## Ca3MgO4 in P4/mmm
DFT-LDA results
elastic stiffness constant C33: 258.6 GPa
elastic stiffness constant C44: 88.50 GPa
ν_H: 0.212
longitudinal sound speed in the polycrystalline material: 8.455 km s⁻¹
aggregate shear-wave velocity V_S: 5.110 km s⁻¹
θ_D from the mean sound velocity: 726.5 K

## hexagonal C₅NbTa₄ in No. 187, on the lattice of Ta4NbN5
GGA-PBEsol results
elastic stiffness constant C33: 876.3 GPa
elastic stiffness constant C44: 109.4 GPa
ν_H: 0.310
longitudinal sound speed in the polycrystalline material: 6.673 km s⁻¹
aggregate shear-wave velocity V_S: 3.503 km s⁻¹
θ_D from the mean sound velocity: 530.4 K

## Ga3PAs2 in P3m1
GGA-PBE results
elastic stiffness constant C33: 140.4 GPa
elastic stiffness constant C44: 39.30 GPa
ν_H: 0.228
H_V (empirical estimate): 6.658 GPa
longitudinal sound speed in the polycrystalline material: 5.134 km s⁻¹
aggregate shear-wave velocity V_S: 3.047 km s⁻¹

## rhombohedral O₂Sn in No. 155
DFT-LDA results
elastic stiffness constant C33: 92.72 GPa
elastic stiffness constant C44: 12.34 GPa
ν_H: 0.369
longitudinal sound speed in the polycrystalline material: 3.292 km s⁻¹
aggregate shear-wave velocity V_S: 1.501 km s⁻¹
θ_D from the mean sound velocity: 172.6 K
observed: O2Sn (P42/mnm): Poisson's ratio = 0.29 (298 K); O2Sn (cassiterite, P42/mnm): transverse speed of sound = 3.4 km/s (mean value for mineral); O2Sn (rutile, P42/mnm): longitudinal speed of sound = 7.062 km/s (298 K, Hill average from single-crystal constants, ultrasonic pulse), Debye temperature = 563 K

## tetragonal BGaP₂ in No. 115
GGA-PBE results
elastic stiffness constant C33: 217.0 GPa
elastic stiffness constant C44: 97.58 GPa
ν_H: 0.199
H_V (empirical estimate): 12.38 GPa
longitudinal sound speed in the polycrystalline material: 7.656 km s⁻¹
aggregate shear-wave velocity V_S: 4.695 km s⁻¹

## hexagonal GaP in No. 186, on the lattice of GaAs
GGA-PBE results
elastic stiffness constant C33: 109.6 GPa
elastic stiffness constant C44: 36.86 GPa
ν_H: 0.101
longitudinal sound speed in the polycrystalline material: 5.212 km s⁻¹
aggregate shear-wave velocity V_S: 3.471 km s⁻¹
θ_D from the mean sound velocity: 393.0 K
observed: unstrained GaP (F-43m): Poisson's ratio = 0.31 (single crystal), longitudinal speed of sound = 6.3 km/s, transverse speed of sound = 3.75 km/s; unstrained GaP (zincblende, F-43m): Debye temperature = 445 K

## tetragonal N₃Nb₂Ti in No. 139
GGA-PBE results
elastic stiffness constant C33: 635.9 GPa
elastic stiffness constant C44: 106.1 GPa
ν_H: 0.277
longitudinal sound speed in the polycrystalline material: 8.322 km s⁻¹
aggregate shear-wave velocity V_S: 4.623 km s⁻¹
θ_D from the mean sound velocity: 701.9 K

## hexagonal La2O3 in P-3m1
GGA-PBEsol results
elastic stiffness constant C33: 133.2 GPa
elastic stiffness constant C44: 64.20 GPa

## tetragonal Ge₄Sn in No. 119
DFT-LDA results
elastic stiffness constant C33: 109.0 GPa
elastic stiffness constant C44: 54.25 GPa
ν_H: 0.219
H_V (empirical estimate): 6.724 GPa
longitudinal sound speed in the polycrystalline material: 4.670 km s⁻¹
aggregate shear-wave velocity V_S: 2.802 km s⁻¹

## cubic NiS in No. 225
DFT-LDA results
elastic stiffness constant C33: 214.9 GPa
elastic stiffness constant C44: 91.63 GPa
ν_H: 0.348
longitudinal sound speed in the polycrystalline material: 6.319 km s⁻¹
aggregate shear-wave velocity V_S: 3.048 km s⁻¹
θ_D from the mean sound velocity: 443.3 K
observed: NiS (P63/mmc): Debye temperature = 373 K (calorimetric, low-temperature heat capacity)

## wurtzite SeZn in No. 186
GGA-PBEsol results
elastic stiffness constant C33: 125.2 GPa
elastic stiffness constant C44: 23.48 GPa

## hexagonal CSi in No. 187
rev-vdW-DF2 results
elastic stiffness constant C33: 31.25 GPa
elastic stiffness constant C44: 12.52 GPa
ν_H: 0.232
observed: CSi (α (mainly 6H), P63mc): Poisson's ratio = 0.16 (ceramic, pressureless sintered with B, residual graphite, density 3.163 g/cm3, ultrasonic wave speeds)

## tetragonal CdHgS₂ in No. 115
r²SCAN results
elastic stiffness constant C33: 69.91 GPa
elastic stiffness constant C44: 23.71 GPa

## tetragonal AlIn₂P₃ in No. 119, on the lattice of In2AlAs3
GGA-PBEsol results
elastic stiffness constant C33: 74.21 GPa
elastic stiffness constant C44: 42.21 GPa
ν_H: 0.186
longitudinal sound speed in the polycrystalline material: 4.904 km s⁻¹
aggregate shear-wave velocity V_S: 3.046 km s⁻¹
θ_D from the mean sound velocity: 336.1 K

## hexagonal MoTe₄W in No. 187
r2SCAN+rVV10 results
elastic stiffness constant C33: 43.95 GPa
elastic stiffness constant C44: 18.67 GPa
ν_H: 0.192

## KYSi2O6 in P4/mmm, at 4 GPa
GGA-PBEsol results
elastic stiffness constant C33: 418.8 GPa
elastic stiffness constant C44: 218.9 GPa

## SnGe2Te3 in P3m1
DFT-LDA results
elastic stiffness constant C33: 51.43 GPa
elastic stiffness constant C44: 39.90 GPa
ν_H: 0.207
longitudinal sound speed in the polycrystalline material: 3.588 km s⁻¹
aggregate shear-wave velocity V_S: 2.180 km s⁻¹
θ_D from the mean sound velocity: 237.1 K

## hexagonal IK in No. 194, at 1 GPa
GGA-PBE results
elastic stiffness constant C33: 26.58 GPa
elastic stiffness constant C44: 10.32 GPa

## trigonal ClLiO₆Pd in No. 149
GGA-PBE results
elastic stiffness constant C33: 74.07 GPa
elastic stiffness constant C44: 4.68 GPa
ν_H: 0.332

## tetragonal BaO₂SSn in No. 123
GGA-PBE results
elastic stiffness constant C33: 149.8 GPa
elastic stiffness constant C44: 39.37 GPa
ν_H: 0.233
longitudinal sound speed in the polycrystalline material: 5.320 km s⁻¹
aggregate shear-wave velocity V_S: 3.139 km s⁻¹
θ_D from the mean sound velocity: 391.6 K

## 2H-MoTe₂, at 1 GPa
rev-vdW-DF2 results
elastic stiffness constant C33: 64.71 GPa
elastic stiffness constant C44: 26.53 GPa
observed: MoTe2 (P63/mmc) at ambient pressure: C33 = 54 GPa (Raman interlayer breathing mode frequencies), C44 = 25 GPa (Raman interlayer shear mode frequencies)

## MgHg2PAs in P3m1
GGA-PBEsol results
elastic stiffness constant C33: 84.96 GPa
elastic stiffness constant C44: 17.90 GPa

## tetragonal Al₂SrTe₄ in No. 97
rev-vdW-DF2 results
elastic stiffness constant C33: 75.86 GPa
elastic stiffness constant C44: 20.92 GPa
ν_H: 0.247
longitudinal sound speed in the polycrystalline material: 3.341 km s⁻¹
aggregate shear-wave velocity V_S: 1.936 km s⁻¹
θ_D from the mean sound velocity: 198.8 K

## trigonal Al₂GaN₃ in No. 156
GGA-PBEsol results
elastic stiffness constant C33: 371.5 GPa
elastic stiffness constant C44: 101.3 GPa
ν_H: 0.257
H_V (empirical estimate): 17.26 GPa
longitudinal sound speed in the polycrystalline material: 9.063 km s⁻¹
aggregate shear-wave velocity V_S: 5.182 km s⁻¹

## GaN
GGA-PBEsol results
elastic stiffness constant C33: 380.4 GPa
elastic stiffness constant C44: 91.14 GPa
ν_H: 0.266
H_V (empirical estimate): 16.14 GPa
longitudinal sound speed in the polycrystalline material: 7.409 km s⁻¹
aggregate shear-wave velocity V_S: 4.182 km s⁻¹
observed: C33 = 398 GPa (wurtzite), C44 = 105 GPa (single crystal, 300 K), Poisson's ratio = 0.255 (isotropic average of measured elastic constants), microindentation hardness = 10.2 GPa (wurtzite), longitudinal speed of sound = 8 km/s (wurtzite), transverse speed of sound = 4.444 km/s (single crystal, average of measured single-crystal elastic constants)

## tetragonal Ag₂BaSe₂ in No. 139
GGA-PBE results
elastic stiffness constant C33: 77.91 GPa
elastic stiffness constant C44: 12.49 GPa
ν_H: 0.334
longitudinal sound speed in the polycrystalline material: 3.270 km s⁻¹
aggregate shear-wave velocity V_S: 1.633 km s⁻¹
θ_D from the mean sound velocity: 185.6 K

## In2GaAlO6 in P-6m2
GGA-PBEsol results
elastic stiffness constant C33: 298.1 GPa
elastic stiffness constant C44: 101.9 GPa
ν_H: 0.310
longitudinal sound speed in the polycrystalline material: 6.972 km s⁻¹
aggregate shear-wave velocity V_S: 3.657 km s⁻¹
θ_D from the mean sound velocity: 543.3 K

## tetragonal ClCsIRb in No. 99
optB88-vdW results
elastic stiffness constant C33: 16.60 GPa
elastic stiffness constant C44: 2.15 GPa
ν_H: 0.307
longitudinal sound speed in the polycrystalline material: 2.335 km s⁻¹
aggregate shear-wave velocity V_S: 1.233 km s⁻¹
θ_D from the mean sound velocity: 113.4 K

## trigonal S₂Se₂SnW in No. 156
rVV10 results
elastic stiffness constant C33: 43.76 GPa
elastic stiffness constant C44: 11.03 GPa
ν_H: 0.265

## chalcopyrite AgInSe2 in I-42d
r2SCAN+D3(BJ) results
elastic stiffness constant C33: 61.98 GPa
elastic stiffness constant C44: 17.42 GPa
ν_H: 0.390
longitudinal sound speed in the polycrystalline material: 3.514 km s⁻¹
aggregate shear-wave velocity V_S: 1.492 km s⁻¹
θ_D from the mean sound velocity: 166.1 K
observed: longitudinal speed of sound = 3.3 km/s (by ultrasonic resonance interference, on a polycrystal), transverse speed of sound = 1.515 km/s (tetragonal chalcopyrite, ceramic, ultrasonic resonance interference), Debye temperature = 138 K (chalcopyrite, single crystal)

## rhombohedral Si₁₁Sn in No. 146, on the lattice of GeSi11
GFN1-xTB (tight binding) results
elastic stiffness constant C33: 178.8 GPa
elastic stiffness constant C44: 32.31 GPa

## rhombohedral GeSe in No. 160
GGA-PBEsol results
elastic stiffness constant C33: 58.84 GPa
elastic stiffness constant C44: 44.20 GPa
ν_H: 0.217
longitudinal sound speed in the polycrystalline material: 4.109 km s⁻¹
aggregate shear-wave velocity V_S: 2.471 km s⁻¹
θ_D from the mean sound velocity: 290.9 K